First-principles data

According to DD-r2SCANH with spin-orbit coupling, Sr2ZnP2 (space group Pmmn) has a calculated band gap of 1.32 eV.

According to HSE06 with spin-orbit coupling, Cu3VO4 (space group Pmn21) has a calculated band gap of 1.97 eV. In experiments on Cu3VO4 (I-42m), the optical gap is 1.17 eV (roughly, at an unstated temperature, by diffuse reflectance, on a powder).

At the r2SCAN level, PtHgCd2 (space group P4/mmm) shows a calculated band gap of 0.00 eV.

According to r2SCAN+rVV10, K5Sb3 (space group Cmcm) has a calculated band gap of 0.19 eV.

According to HSE06, HBO2 (metaboric acid) (space group P21) has a calculated band gap of 9.15 eV.

According to HSE06, CaAl2O4 (space group P21/c) has a calculated band gap of 6.22 eV.

According to HSE06, Y4O5S (space group P-3m1) has a calculated band gap of 4.33 eV.

At the r2SCAN level, CaNi2Pt3 (space group P6/mmm) shows a calculated band gap of 0.00 eV.

According to HSE06, CuBeP (space group P63mc) has a calculated band gap of 0.00 eV.

According to r2SCAN, HgSn7 (space group P6/mmm) has a calculated band gap of 0.00 eV.

According to HSE06, Pd2SeI2 (space group I-4m2) has a calculated band gap of 0.58 eV.

At the HSE06 level, ThRuTe (space group F-43m) shows a calculated band gap of 0.73 eV.

At the TASK level, Rb2GaAlF6 (space group Fm-3m) shows a calculated band gap of 6.55 eV.

According to r2SCAN, Y2NS (space group R-3m) has a calculated band gap of 0.00 eV.

According to HSE06+D3, SrHfP2 (space group R-3m) has a calculated band gap of 0.00 eV.

According to r2SCAN, CsScS3 (space group P21/c) has a calculated band gap of 2.47 eV.

According to GW (G0W0 from r2SCAN), Ba2LaNbO6 (space group C2/m) has a calculated band gap of 4.87 eV.

According to HSE06, AgSr2BiS4 (space group Cmmm) has a calculated band gap of 1.47 eV.

At the HSE06 level, Li4Sr3CaAs4 (space group P63mc) shows a calculated band gap of 1.71 eV.

At the r2SCAN level, BaAgCu3Se3 (space group Cmcm) shows a calculated band gap of 0.69 eV.

At the r2SCAN+rVV10 level, Zr5NiIn2 (space group I4/mcm) shows a calculated band gap of 0.00 eV.

At the HSE06 level, Zr2HS3Br3 (space group P1) shows a calculated band gap of 2.97 eV.

At the HSE06 level, K2B6H6 (potassium hexahydro-closo-hexaborate) (space group Fm-3m) shows a calculated band gap of 6.02 eV.

At the HSE06 level, K5AuP2 (space group P63/mmc) shows a calculated band gap of 1.23 eV.